{"compound": "Cu2HfSSe2", "space_group": "C2/m", "method": "HSE06", "volume [Å³/atom]": 20.6}
{"compound": "NbV7Pd", "space_group": "Imm2", "method": "BEEF-vdW", "volume [Å³/atom]": 14.2}
{"compound": "AgTaSe3", "space_group": "Cmcm", "method": "PBEsol", "volume [Å³/atom]": 20.5}
{"compound": "V3BC", "space_group": "Cmcm", "method": "PBEsol", "volume [Å³/atom]": 9.9}
{"compound": "WNi4", "space_group": "C2/m", "method": "HISS", "remark": "doubtful: it relaxed to a cell whose proportions differ from the given one's by over 8%", "volume [Å³/atom]": 13.0, "experiment": "WNi4 (I4/m): volume 11.67 Å³/atom (diffraction)"}
{"compound": "InAlSe2", "space_group": "P-1", "method": "PET-MAD-S 1.6 (machine-learned potential)", "volume [Å³/atom]": 28.0}
{"compound": "Ag2PdCd", "space_group": "P4/mmm", "method": "SevenNet-l3i5 (machine-learned potential)", "volume [Å³/atom]": 17.8}
{"compound": "La3Pt3InGaSn", "space_group": "Pm", "method": "r2SCAN", "volume [Å³/atom]": 23.2}
{"compound": "HfIn2", "space_group": "I41/amd", "method": "SevenNet-l3i5 (machine-learned potential)", "volume [Å³/atom]": 22.2}
{"compound": "Zr2Pt2GeSi", "space_group": "R3m", "method": "PBEsol", "volume [Å³/atom]": 18.9}
{"compound": "Zr2GeSiO8", "space_group": "P2/m", "method": "rigid-ion Morse (force field)", "volume [Å³/atom]": 10.8}
{"compound": "CdVO3", "space_group": "P-1", "method": "HSE06+D3(BJ)", "volume [Å³/atom]": 13.7, "experiment": "CdVO3 (Pnma): volume 13.39 Å³/atom (diffraction)"}
{"compound": "Ti5CrN6", "space_group": "C2/m", "method": "PBEsol", "remark": "not the ground state", "volume [Å³/atom]": 9.1}
{"compound": "CrAs2", "space_group": "C2/m", "method": "r2SCAN", "volume [Å³/atom]": 15.1}
{"compound": "CoB", "space_group": "Pnma", "method": "r2SCAN", "volume [Å³/atom]": 7.6, "experiment": "volume 7.86 Å³/atom (diffraction)"}
{"compound": "HfTi2SiO8", "space_group": "Cmm2", "method": "PBEsol", "volume [Å³/atom]": 10.2}